Calculated properties

When ZrTiC (space group C2/m) is calculated with HSE06 hybrid DFT, the volume per atom is 15.1 A^3/atom.
When monoclinic ZrMo2O8 (space group C2/c, monoclinic) (-1.6% uniaxial strain along [010]) is calculated with r2SCAN meta-GGA, the calculated E_g is 3.32 eV.
We ran BEEF-vdW on V3Co4Zn (space group R-3m) and found that its near-Fermi-level density of states (DOS, window half-width ≈ 0.2 eV) is 0.774 states/eV per atom, its spin polarisation near the Fermi level is 85.79 % and its max. atomic spin moment m_s is 1.176 μB.
We ran r2SCAN meta-GGA on MgSiAs2 (space group Pna2_1, orthorhombic) and found that its orientationally averaged effective hole mass (harmonic average) is 0.340 m_0.
When Na3TeO3F3 (space group R3, rhombohedral) is calculated with DFT (PBEsol) (remark: without LO-TO splitting), the highest-frequency Γ mode without LO–TO splitting is 761 cm⁻¹.
When HfSnSe2Te2 (space group C2/m, monoclinic) (+2% biaxial strain in the (100) plane) is calculated with rev-vdW-DF2, the wavenumber of the lowest-lying optical phonon at the Brillouin zone centre (negative if imaginary) is 30.40 cm⁻¹.
When K2NaSbO4 (space group I-4, tetragonal) is calculated with r2SCAN meta-GGA, the wavenumber of the lowest-lying optical phonon at the Brillouin zone centre (negative if imaginary) is 41.65 cm⁻¹.
We ran HSE06 hybrid DFT on MgPdAgIn (space group F-43m, cubic) and found that its near-Fermi-level density of states (DOS, window half-width ≈ 0.2 eV) is 0.253 states/eV per atom, its mean carrier speed at the Fermi energy is 13.91 10⁵ m/s, its polycrystalline shear modulus in the Voigt-Reuss-Hill approximation is 33.15 GPa, its modulus of elasticity (Hill average) is 89.10 GPa, its stiffness matrix element C11 is 113.5 GPa and its stiffness matrix element C12 is 85.96 GPa.
We ran HSE06 hybrid DFT on PtPd (space group P-6m2, hexagonal) (remark: doubtful: it includes the strain energy of another functional's geometry) and found that its energy relative to the CuPt-type phase is 55.05 meV/atom.
We ran DFT (PBEsol) on CdAs2 (space group P-3m1, trigonal) and found that its near-Fermi-level density of states (DOS, window half-width ≈ 0.2 eV) is 0.356 states/eV per atom and its mean carrier speed at the Fermi energy is 8.359 10⁵ m/s.
We ran rigid-ion Morse (force field) on hexagonal delafossite ScCuO2 (+2.25% shear strain between [0001] and [11-20]) and found that its strain energy E_s is -0.186 meV/atom and its shear stress is -0.205 GPa.
When Mg3BN3 (space group P6_3/mmc, hexagonal) (+0.75% biaxial strain in the (0001) plane) is calculated with HSE06 hybrid DFT, the wavenumber of the lowest-lying optical phonon at the Brillouin zone centre (negative if imaginary) is 54.59 cm⁻¹.
We ran r2SCAN meta-GGA on InGaSb2 (space group P-4m2, tetragonal) and found that its wavenumber of the lowest-lying optical phonon at the Brillouin zone centre (negative if imaginary) is 38.07 cm⁻¹.
We ran r2SCAN-L on ZrS (space group P4/nmm, tetragonal) and found that its volume per atom is 18.0 A^3/atom. Experiment gives it a volume of 19.88 Å³/atom (diffraction).
When CsPdH3 (space group P6_3/mmc, hexagonal) is calculated with HSE06 hybrid DFT, the heat of formation is -0.23 eV atom⁻¹.
We ran r2SCAN meta-GGA on CrFe2Ir9 (space group P-3m1) (remark: doubtful: two programs disagree under PBEsol) and found that its near-Fermi-level density of states (DOS, window half-width ≈ 0.4 eV) is 0.829 states/eV per atom and its mixing enthalpy with respect to Pm-3m FeIr3 and Pm-3m CrIr3 is 2.966 meV/atom.